First-principles data

Crystal	Symmetry	Case	Theory	Calculated electronic band gap [eV]	expt.
MoSTe	-	sheet, on the lattice of HfSTe	hybrid DFT (HSE06)	0.0	-
indium niobate (InNbO$_4$)	No. 115	-	PBE0@PBE	4.7	-
tungsten triselenide (WSe$_3$)	No. 191	at 8 GPa	SCAN	0.0	-
InAl$_2$GaO$_6$	No. 146	-	DFT (LDA)	3.3	-
AlB$_2$N$_3$	No. 44	-	mBJ	4.5	-
cesium tetrachlorochromate(II) (Cs$_2$CrCl$_4$)	No. 139	+2% biaxial strain in the (001) plane	DFT-PBEsol	0.0	-
stannite Cu2ZnGeS4	I-42m	on the lattice of Cu2ZnSnS4	DFT-PBEsol	0.2	unstrained Cu2ZnGeS4 (stannite, I-42m): band gap 2.25 eV (300 K, direct)
ZrTiO4	P21	-	DFT-PBEsol	2.6	ZrTiO4 (alloy, Pbcn): band gap 3.65 eV (diffuse reflectance at room temperature)